Calculated properties

Compound & Space group & Case & lab value & Functional & Remark & Result \\
\hline
tetragonal RbAuC$_2$ & P4/mmm, tetragonal & -4.5% uniaxial strain along [001] & - & DFT-r2SCAN & - & E$_{strain}$ 76.23 meV/atom; uniaxial stress σ (positive in tension) -22.48 GPa \\
orthorhombic Y$_2$GeO$_5$ & Cmc2$_1$, orthorhombic & - & - & DFT-HSE06 & - & calculated electronic band gap 3.92 eV \\
Ni2PdSi2 & P4/mbm & - & - & DFT-PBEsol & - & mean atomic volume 11.8 Å³ per atom \\
stannite-type CuMn$_2$InSe$_4$ & I$\bar{4}$2m, tetragonal & - & - & r2SCAN+rVV10 & - & mean atomic volume 24.3 Å³ per atom \\
bronze-phase TiO$_2$ & - & - & TiO2 (rutile, P42/mnm): formation enthalpy -226 kcal/mol (298 K) & DFT (LDA) & doubtful: it includes the strain energy of another functional's geometry & formation energy per atom -3.42 eV/atom \\
tetragonal CsBe$_4$As$_3$ & P4/mmm, tetragonal & - & - & DFT-PBEsol & - & K$_0$ 49 GPa \\
beta-PtO$_2$ & - & - & - & PET-OMAD-S (machine-learned potential) & - & mean atomic volume 10.6 Å³ per atom \\
WRuRhPt & Pmmm & - & - & DFT-PBEsol & - & mean atomic volume 14.2 Å³ per atom \\
monoclinic Ba$_2$N$_2$Br & C2/c, monoclinic & -1.6% uniaxial strain along [100] & - & HISS & - & calculated electronic band gap 0.00 eV \\
ZrGeO4 & Cmmm & - & - & DFT (LDA) & - & reciprocal of the direction-averaged inverse hole effective mass 1.693 m0 \\
Sc6As2PSe3 & C2/m & - & - & PET-OMat-S (machine-learned potential) & - & softest optical mode frequency at q = 0 (negative if unstable) 90.69 1/cm \\
tetragonal Zr$_2$InGa & P4/mmm, tetragonal & - & - & r2SCAN+SOC & - & calculated electronic band gap 0.00 eV \\
tetragonal Cu$_2$IrHg & P4/mmm, tetragonal & - & - & HSE03 & - & mean atomic volume 14.5 Å³ per atom \\
orthorhombic GeSi$_5$C$_2$ & Amm2, orthorhombic & at 1.5 GPa & - & DFT-r2SCAN & - & softest optical mode frequency at q = 0 (negative if unstable) 90.14 1/cm \\
tetragonal MgCdSi$_2$As$_4$ & I$\bar{4}$, tetragonal & +2.4% uniaxial strain along [110], other dimensions held & - & DFT-HSE06 & - & calculated minimum direct band gap 1.740 eV \\
AlInSi2O7 & C2 & - & - & DFT-PBEsol & - & shear modulus (VRH average) 68.85 GPa; Hill-averaged Young's modulus 182.4 GPa; highest Γ-point phonon frequency of the simulation cell 1069 1/cm; ΔE$_{mix}$ vs. C2/m In$_2$Si$_2$O$_7$ and C2/m Al$_2$Si$_2$O$_7$ -4.267 meV/atom; Poisson's ratio (Hill) 0.325; isotropic aggregate V$_P$ 7.794 km/s \\
rhombohedral BaLaNO & R3m, rhombohedral & - & - & DFT-r2SCAN & - & D$_{calc}$ 6.372 g/cm^3; mean NN distance 2.609 angstrom; unit-cell edge length a 3.808 angstrom; lattice parameter c 19.06 angstrom; Ba-site bond length averaged over the 6 nearest neighbours 2.839 angstrom \\
orthorhombic AlB$_4$N$_3$P$_2$ & Imm2, orthorhombic & - & - & GFN1-xTB (tight binding) & without LO-TO splitting & highest Γ-point phonon frequency 939 1/cm \\
orthorhombic KLiSe & Pnma, orthorhombic & - & KLiSe (P4/nmm): volume 24.62 Å³/atom (diffraction) & PET-OMAD-S (machine-learned potential) & - & mean atomic volume 23.1 Å³ per atom \\
rhombohedral TiAl$_4$ & R$\bar{3}$m, rhombohedral & - & - & optB88-vdW & - & mean atomic volume 16.8 Å³ per atom \\
monoclinic Hg$_3$As$_2$I$_2$ & C2/m, monoclinic & at 2 GPa & - & DFT (LDA) & - & softest optical mode frequency at q = 0 (negative if unstable) 29.97 1/cm \\
rhombohedral SrCrF$_6$ & R$\bar{3}$, rhombohedral & - & - & PET-OMat-S (machine-learned potential) & doubtful: it relaxed to a cell whose proportions differ from the given one's by over 8%; without LO-TO splitting & highest Γ-point phonon frequency 613 1/cm \\
Sb2InGaS6 & R3 & - & - & revTPSS & - & mean atomic volume 23.7 Å³ per atom \\
cubic Ba$_2$SrWO$_6$ & Fm$\bar{3}$m, cubic & - & - & PET-OMat-S (machine-learned potential) & - & mean atomic volume 16.6 Å³ per atom \\